First-principles data

formula	space group	system	experimental value	theory	remark	result
BaAlGeF	P4/nmm, #129	neutral vacancy on the F sublattice, 32-atom cell	-	r2SCAN+rVV10	-	calculated gap between filled and empty levels 0.000 eV
CoCu4NiAl6	P2/m, #10	-	-	SG4	doubtful	density of states within about 0.4 eV of the Fermi level 0.283 states/eV per atom
Sc3Bi2Se	C2/m, #12	neutral vacancy on the Bi sublattice (site 3 of 3), 36-atom cell, from the pure elements	-	r2SCAN+SOC	doubtful: it includes the strain energy of another functional's geometry	defect formation energy 2.84 eV
Zr3Ir4	R-3, #148	substitutional Pd impurity at the Ir site (14-fold site), 1 in 16	-	HSE	doubtful: it includes the strain energy of another functional's geometry	substitution energy -0.42 eV
chalcopyrite magnesium silicon phosphide	-	-	band gap 2.34 eV (chalcopyrite, UV-vis-NIR transmittance)	GW (G₀W₀@r2SCAN)	-	calculated widest gap near the Fermi level 1.972 eV; calculated gap between filled and empty levels 1.972 eV
IrCuAl2	Fm-3m, #225	substitutional Pb impurity at the Al site, 1 in 16	-	HSE	-	density of states within about 0.4 eV of the Fermi level 0.310 states/eV per atom
InGaSe3	Cc, #9	-	-	r²SCAN	-	energy of formation -0.69 eV per atom
Ti5NiGa4	P4/mmm, #123	(110) face, 7.8 Å film	-	optB88-vdW	doubtful	density of states within about 0.2 eV of the Fermi level 1.085 states/eV per atom
Zr4NbPd3	P4/mmm, #123	(110) face, 9.6 Å film	-	HSEsol	doubtful: it includes the strain energy of another functional's geometry	surface energy 1.78 J/m²
YHfGe	P4/nmm	neutral Hf vacancy, 24-atom cell	-	r²SCAN	-	density of states within about 0.4 eV of the Fermi level 0.790 states/eV per atom
Ru7SSi8	P1, #1	middle pair	-	r²SCAN	doubtful: a label or description may not fit the structure that was computed	shortest distance between the two S atoms 2.762 Å
ordered MoSe1.75S0.25	R3m, #160	two-dimensional structure, 1 layer	-	r2SCAN+D3(BJ)	doubtful	electron affinity 3.94 eV
Sc3GaO6	Cmc2_1, #36	neutral vacancy on the Ga sublattice, 40-atom cell, from the pure elements	-	r2SCAN+D3(BJ)	-	defect formation energy 8.86 eV
V5MnRu6	Cmmm, #65	-	-	GGA-PBEsol	not the ground state	longitudinal speed of sound in a polycrystal 6.376 km/s; transverse speed of sound in a polycrystal 3.142 km/s; elastic Debye temperature 445.4 K
NbMo11Al4	Amm2, #38	substitutional Cd impurity at the Al site (next to 11 Mo and 1 Nb), 1 in 8	-	r2SCAN+rVV10	-	density of states within about 0.4 eV of the Fermi level 0.400 states/eV per atom
Cd2Zn3Se2Te3	Cm, #8	(010) face, 8.6 Å film	-	PET-OMat-S (machine-learned potential)	-	surface energy 0.23 J/m²